When tetragonal Ba2BiGe2 (P4/mbm) is calculated with r²SCAN+rVV10, the real permittivity ε′ at 633 nm is -1.7 and the imaginary part of the relative permittivity at 633 nm is 19. We ran r2SCAN meta-GGA on hexagonal close-packed Zn and found that its elastic tensor component C11 is 201 GPa, its elastic tensor component C12 is 49.7 GPa, its elastic tensor component C13 is 66.8 GPa, its elastic tensor component C33 is 67.3 GPa and its elastic tensor component C44 is 47.0 GPa. Experimentally, it has a C11 of 161 GPa (hexagonal, single crystal, 298 K, adiabatic), a C12 of 36.4 GPa (single crystal, 300 K), a C13 of 51.7 GPa (single crystal), a C33 of 62.3 GPa (hcp, single crystal, 298 K) and a C44 of 40 GPa (single crystal).